Computed values

PBEsol gives the (100) surface of YSc2In3N6 (C2/m) (20.9 Å film) an electron affinity (EA) of 3.0 eV.
r²SCAN predicts that the (0001) β-tin nitride surface (P6_3/m, #176) (5.2 Å film) has an electron affinity (EA) of 5.5 eV.
r²SCAN gives a 2D sheet of ordered Hf0.5Ti0.5Se2 (C2/m, #12) (3 layers) an electron affinity (EA) of 5.5 eV.
As measured, NaBr (Fm-3m) has an electron affinity of 0.4 eV (experimental parameter quoted from the review by Poole et al.). PBE+D4 predicts that the (110) rock-salt sodium bromide surface (10.6 Å film) has an electron affinity (EA) of 2.3 eV.
PBEsol gives a film with its surfaces parallel to the (11-20) planes of ordered Sc0.5In0.5N (about 8 Å thick ({110} on the underlying cubic axes)) an electron affinity (EA) of 3.9 eV.
PBEsol gives a 2D sheet of PtS2Se2Sn (Pm, #6) (1 layer) (remark: doubtful) an electron affinity (EA) of 4.9 eV.
In the lab, the (100) surface of Ga2O3 (C2/m) shows an electron affinity of 4 eV (single crystal, (100) face, photoemission spectroscopy). PBEsol+D3 gives the (100) monoclinic gallium oxide surface (17.9 Å film) an electron affinity (EA) of 4.8 eV.
When MgO (Fm-3m) is measured, the electron affinity is 1.2 eV. PBE predicts that the (110) magnesium oxide surface (Fm-3m, #225) (9.0 Å film) has an electron affinity (EA) of 2.6 eV.
PBE+D3(BJ) predicts that the (11-20) Mg2N2Sr surface (P-3m1, #164) (5.5 Å film) has an electron affinity (EA) of 2.6 eV.
Experimentally, CdS (P63mc) has an electron affinity of 4.5 eV (approximate value). HSE06 predicts that the (001) surface of rock-salt CdS (Fm-3m) (16.2 Å film) has an electron affinity (EA) of 4.4 eV.
PBE0@PBE predicts that a 2D sheet of Bi3SbTe6 (Cm, #8) (2 layers) has an electron affinity (EA) of 4.0 eV.
PBE gives the (100) BiBrO2Sr surface (Cmcm, #63) (11.7 Å film) an electron affinity (EA) of 4.5 eV.